Within HSE06, Nb2Au (Fmmm) is found to have a mean atomic volume of 17 Å3/atom.
GeSe (Imm2) was studied in r2SCAN+rVV10, where its mean atomic volume equals 25 Å3/atom. Experiment gives GeSe (Pnma) a volume of 22.57 Å³/atom (diffraction).
Within r2SCAN+rVV10, ordered WSe0.5Te1.5 (P2/m) is found to have a mean atomic volume of 24 Å3/atom.
Pd5AuSb (P4/mmm) was studied in PBEsol, where its mean atomic volume equals 17 Å3/atom.